Simulation summary

| compound | space group | case | functional | remark | result | experimental value |
|---|---|---|---|---|---|---|
| monoclinic GaSe (gallium monoselenide) | C2/m | - | HSE06+D3(BJ) | - | calculated E_gap 1.51 eV | GaSe (phase not stated): band gap = 2.09 eV (298 K) |
| trigonal Ca₃Sn₂Cu₂As₄ | P-3m1 | - | GGA-PBEsol | without LO-TO splitting | ω_max(Γ) 241 cm⁻¹ | - |
| tetragonal OsGaTl | I4mm | - | PET-OMat-S (machine-learned potential) | - | arithmetic mean of the Voigt and Reuss shear moduli 39.15 GPa; Hill Young's modulus EH 101.7 GPa; second-order elastic constant C11 163.2 GPa; second-order elastic constant C12 95.94 GPa; second-order elastic constant C13 37.07 GPa; second-order elastic constant C33 122.0 GPa | - |
| tetragonal Y₂Ag₃ | I4/mmm | - | GAM | - | density of states N(E) averaged over approximately EF ± 0.2 eV 0.800 states/eV per atom | - |
| tetragonal V₃Mo₅ | P4/mmm | -1% biaxial strain in the (001) plane | SevenNet-0 (machine-learned potential) | - | lowest optical phonon frequency at Γ (imaginary shown as negative) 46.90 cm⁻¹ | - |
| SnSe | P21/m | at 1.5 GPa | TASK | - | calculated E_gap 0.00 eV | SnSe (orthorhombic, Pnma) at ambient pressure: band gap = 0.9 eV |
| Ti2RhPtGa2 | P-6m2 | +2.4% biaxial strain in the (0001) plane | BLYP | - | average volume per atom 16.3 Å³ per atom | - |
| KNaCu2Se2 | P-3m1 | - | HSE | - | calculated minimum direct energy gap 1.303 eV | - |
| tetragonal CsRb₂MnO₄ | I-4 | - | HLE17 | doubtful | direction-averaged hole mass mh (harmonic mean) 7.352 mₑ | - |
| SnZnS2 | P63mc | - | optB88-vdW | without LO-TO splitting | ω_max(Γ) 343 cm⁻¹ | - |
| monoclinic Ti₃Se₂S₄ | C2/m | - | r2SCAN+D3(BJ) | - | volumetric mass density 3.951 g/cm3; mean distance to the closest neighbouring atom 2.436 Å; a-axis lattice constant 5.969 Å; b-axis lattice constant 10.34 Å; lattice constant c 5.854 Å; conventional unit cell angle β 90.71 deg | - |
| tetragonal SrFePtP₂ | I-4m2 | - | PBEsol+DMFT | - | maximum long-time d-shell magnetic moment in the paramagnetic phase 0.665 Bohr magnetons; maximum short-time (τ = 0) d-shell moment 1.849 Bohr magnetons; quasi-particle mass in units of the bare band mass 1.488 | - |
| GaAlIn2NAs3 | Pmm2 | - | PET-OMAD-S (machine-learned potential) | without LO-TO splitting | ω_max(Γ) 485 cm⁻¹ | - |
| Rb2KTeH | P4/mmm | +3% uniaxial strain along [100] | r²SCAN | - | average volume per atom 34.5 Å³ per atom | - |
| tetragonal BaSe₃ (barium triselenide) | P-42₁m | - | HSE | - | calculated E_gap 1.93 eV | band gap = 1.6 eV (powder, optical absorption edge) |
| trigonal KPtO₆I | P312 | - | r²SCAN | doubtful | electron effective mass 2.61 mₑ | - |